Relaxed structures from a DFT study of InN (P63mc) with Ge on 1.39% of the In sites (4.5×10²⁰ cm⁻³); periodic array of neutral dopants, at the undoped r2SCAN lattice

They can include metastable forms, forms that only their symmetry keeps from distorting, and reference structures, such as a clean host or a free molecule. Many lattices were held, and may come from another functional.

A doped cell (1 Ge, 71 In and 72 N atoms), relaxed in r2SCAN on the undoped crystal's lattice:
144
Lattice="0 12.2887 0 -10.6423 6.1444 0 0 0 17.1656" pbc="T T T"
In -3.542 2.046 0
In -8.869 5.126 0
In -1.769 5.117 0
In -7.1 8.19 0
In -8.873 11.261 0
In -1.773 11.27 0
N 0 2.048 2.127
N -3.528 2.04 2.185
N -8.872 5.141 2.185
N -5.322 5.121 2.159
N -1.757 5.107 2.185
N -7.114 8.185 2.185
N -3.547 8.192 2.171
N 0 8.192 2.159
N -8.885 11.252 2.185
N -5.321 11.265 2.159
N -1.771 11.285 2.185
N -7.095 14.337 2.171
In -3.552 4.099 2.846
In -7.091 10.243 2.846
In 0 10.236 2.846
In -1.741 1.043 2.865
In -7.097 4.101 2.85
In 0 4.058 2.865
In -8.902 7.187 2.865
In -5.326 7.168 2.85
In -1.771 7.164 2.85
In -3.545 10.245 2.85
In -8.872 13.308 2.85
In -5.316 13.312 2.85
N -7.125 4.123 5.025
N -3.555 4.101 5.015
N -1.766 7.129 5.025
N -5.359 7.181 5.025
N -7.087 10.245 5.015
N 0 10.232 5.015
N -3.517 10.267 5.025
N -8.876 13.273 5.025
N -5.283 13.326 5.025
N -1.571 1.141 5.095
N 0 3.862 5.095
N -9.072 7.286 5.095
Ge 0 2.048 5.721
In -3.51 2.068 5.716
In -8.905 5.143 5.716
In -5.331 5.126 5.714
In -1.772 5.078 5.716
In -7.133 8.212 5.716
In -3.547 8.192 5.704
In 0 8.182 5.714
In -8.87 11.222 5.716
In -5.312 11.27 5.714
In -1.738 11.288 5.716
In -7.095 14.337 5.704
N 0 2.048 7.638
N -3.54 2.052 7.874
N -8.875 5.125 7.874
N -5.324 5.122 7.878
N -1.773 5.112 7.874
N -7.102 8.196 7.874
N -3.547 8.192 7.871
N 0 8.189 7.878
N -8.869 11.257 7.874
N -5.318 11.267 7.878
N -1.767 11.269 7.874
N -7.095 14.337 7.871
In -1.764 1.03 8.53
In 0 4.085 8.53
In -8.879 7.174 8.53
In -3.554 4.1 8.576
In -5.323 7.171 8.569
In -1.775 7.166 8.569
In -7.088 10.245 8.576
In -3.545 10.241 8.569
In 0 10.233 8.576
In -8.867 13.31 8.569
In -5.319 13.315 8.569
In -7.098 16.385 8.569
N -1.758 1.033 10.696
N -7.096 4.097 10.737
N -3.55 4.097 10.739
N 0 4.078 10.696
N -8.885 7.178 10.696
N -5.323 7.169 10.737
N -1.773 7.166 10.737
N -7.093 10.242 10.739
N -3.546 10.242 10.737
N 0 10.238 10.739
N -8.869 13.311 10.737
N -5.319 13.313 10.737
In -3.541 2.047 11.419
In 0 2.048 11.443
In -8.871 5.126 11.419
In -5.323 5.121 11.437
In -1.769 5.116 11.419
In -7.101 8.191 11.419
In -3.547 8.192 11.435
In 0 8.19 11.437
In -8.873 11.26 11.419
In -5.319 11.266 11.437
In -1.772 11.271 11.419
In -7.095 14.337 11.435
N -3.545 2.047 13.591
N 0 2.048 13.606
N -8.869 5.123 13.591
N -5.321 5.12 13.609
N -1.772 5.118 13.591
N -7.098 8.192 13.591
N -3.547 8.192 13.606
N 0 8.193 13.609
N -8.871 11.263 13.591
N -5.322 11.264 13.609
N -1.773 11.267 13.591
N -7.095 14.337 13.606
In -7.099 4.097 14.295
In -3.544 4.094 14.293
In 0 4.101 14.292
In -8.864 7.166 14.292
In -5.324 7.171 14.295
In -1.775 7.164 14.295
In -7.099 10.239 14.293
In -3.543 10.242 14.295
In 0 10.245 14.293
In -8.868 13.309 14.295
In -5.318 13.316 14.295
In -1.778 13.31 14.292
N -3.543 4.094 16.472
N 0 4.1 16.462
N -8.866 7.167 16.462
N -5.325 7.173 16.471
N -1.775 7.163 16.471
N -7.099 10.238 16.472
N -3.542 10.242 16.471
N 0 10.245 16.472
N -8.867 13.307 16.471
N -5.317 13.317 16.471
N -1.777 13.311 16.462
N -7.101 16.386 16.471
In 0 2.048 17.126
In -5.322 5.121 17.149
In 0 8.192 17.149
In -5.321 11.265 17.149
In -3.547 8.192 17.158
In -7.095 14.337 17.158
